Computed values

Task: estimate the r2SCAN meta-GGA result for NdCuW₂O₈ (No. 2).
Answer: pressure coefficient of the highest-frequency mode 1.6 cm-1/GPa, Grüneisen constant of the highest-frequency vibration 0.14, lowest mode gamma of vibrations at 50 cm-1 or higher -4.9 and bulk modulus B 80 GPa

Task: estimate the r2SCAN meta-GGA result for primitive tetragonal YRh₄B₄.
Answer: pressure coefficient of the highest-frequency mode 6.1 cm-1/GPa, Grüneisen constant of the highest-frequency vibration 1.99, lowest mode gamma of vibrations at 50 cm-1 or higher -0.9 and bulk modulus B 243 GPa

Q: What does r2SCAN meta-GGA give for AgAuAl₂O₄ (No. 187)?
A: The pressure coefficient of the highest-frequency mode is 4.6 cm-1/GPa, the Grüneisen constant of the highest-frequency vibration is 1.04, the lowest mode gamma of vibrations at 50 cm-1 or higher is -2.9 and the bulk modulus B is 181 GPa.

Task: estimate the r2SCAN meta-GGA result for Y₃TaO₇ (No. 20).
Answer: pressure coefficient of the highest-frequency mode 3.6 cm-1/GPa, Grüneisen constant of the highest-frequency vibration 0.56 and bulk modulus B 141 GPa

Q: What does r2SCAN meta-GGA give for matlockite-type strontium fluoride chloride?
A: The pressure coefficient of the highest-frequency mode is 6.0 cm-1/GPa, the Grüneisen constant of the highest-frequency vibration is 1.03, the lowest mode gamma of vibrations at 50 cm-1 or higher is 0.9 and the bulk modulus B is 54 GPa.
Measurements on it find a bulk modulus of 61 GPa.

Task: estimate the r2SCAN meta-GGA result for 6H-SrIrO₃ (remark: In frozen waves, with the same functional and other k-points, the mode nearest to the one at 12 cm⁻¹ lies at 46, so that frequency is doubtful).
Answer: pressure coefficient of the highest-frequency mode 6.2 cm-1/GPa, Grüneisen constant of the highest-frequency vibration 1.32 and bulk modulus B 139 GPa
When SrIrO3 (Pnma) is measured, the bulk modulus is 187.1 GPa.

Task: estimate the r2SCAN meta-GGA result for Y₃ScO₆ (No. 206).
Answer: pressure coefficient of the highest-frequency mode 5.3 cm-1/GPa, Grüneisen constant of the highest-frequency vibration 1.36, lowest mode gamma of vibrations at 50 cm-1 or higher -0.1 and bulk modulus B 154 GPa

Task: estimate the r2SCAN meta-GGA result for Mg₂Al₁₇ (No. 166).
Answer: pressure coefficient of the highest-frequency mode 9.1 cm-1/GPa, Grüneisen constant of the highest-frequency vibration 1.48, lowest mode gamma of vibrations at 50 cm-1 or higher -2.7 and bulk modulus B 71 GPa

Task: estimate the r2SCAN meta-GGA result for rutile TaO2 (P42/mnm).
Answer: pressure coefficient of the highest-frequency mode 6.3 cm-1/GPa, Grüneisen constant of the highest-frequency vibration 2.42, lowest mode gamma of vibrations at 50 cm-1 or higher -10.9 and bulk modulus B 279 GPa

Q: What does r2SCAN meta-GGA give for D019 MoRh3 (P63/mmc)?
A: The pressure coefficient of the highest-frequency mode is 2.1 cm-1/GPa, the Grüneisen constant of the highest-frequency vibration is 2.61, the lowest mode gamma of vibrations at 50 cm-1 or higher is 1.59 and the bulk modulus B is 295 GPa.

Task: estimate the r2SCAN meta-GGA result for Hf₃B₄ (No. 71).
Answer: pressure coefficient of the highest-frequency mode 4.8 cm-1/GPa, Grüneisen constant of the highest-frequency vibration 1.43, lowest mode gamma of vibrations at 50 cm-1 or higher 1.04 and bulk modulus B 221 GPa

Q: What does r2SCAN meta-GGA give for Sc₇In₃N₂ (No. 65)?
A: The pressure coefficient of the highest-frequency mode is 8.5 cm-1/GPa, the Grüneisen constant of the highest-frequency vibration is 1.69, the lowest mode gamma of vibrations at 50 cm-1 or higher is 0.75 and the bulk modulus B is 97 GPa.